Calculated properties

GGA-PBEsol predicts that GaInAsSb (P3m1) has a bulk modulus of 53 GPa. GGA-PBEsol predicts that Ga₂La (P6/mmm) has a bulk modulus of 74 GPa. GGA-PBE gives Ni (Fm-3m) a bulk modulus of 197 GPa. When it is measured, the bulk modulus is 186 GPa. GGA-PBE gives Cd₂MgO₄Zn (P3m1) a bulk modulus of 101 GPa. rev-vdW-DF2 gives GeSSe (P3m1) a bulk modulus of 36 GPa. GGA-PBEsol gives In2BP3 (P3m1) a bulk modulus of 78 GPa. GGA-PBEsol predicts that NbTiN2 (P4/mmm) (on the lattice of HfTiN2) has a bulk modulus of 253 GPa. GGA-PBE gives Lu₄PSb₃ (Pm3̄m) (remark: doubtful) a bulk modulus of 67 GPa.